Simulation summary

GaSbS₃ (space group #36) / HSE06+D3 / V/N: 21 Å^3/atom
Al₂CaO₄-II / DFT (PBEsol) / V/N: 12 Å^3/atom; vs lab value: volume 12.76 Å³/atom (diffraction)
Cu₃Mo₂O₁₀H₂ (space group #2) / r²SCAN+U / V/N: 12 Å^3/atom; vs lab value: volume 12.19 Å³/atom (296 K, diffraction)
HfZr2N4 (space group Pnma) / DFT (r2SCAN) / V/N: 12 Å^3/atom
PdAuTe4 (space group P2/m) / DFT (r2SCAN) / V/N: 27 Å^3/atom
CuSmS₂ (space group #14) / r²SCAN+rVV10 / V/N: 19 Å^3/atom; vs lab value: volume 19.28 Å³/atom (diffraction)
Pr4SiSe3 (space group I4/mmm) / DFT (r2SCAN) / V/N: 28 Å^3/atom
InCuTeS (space group #24) / r²SCANh / V/N: 25 Å^3/atom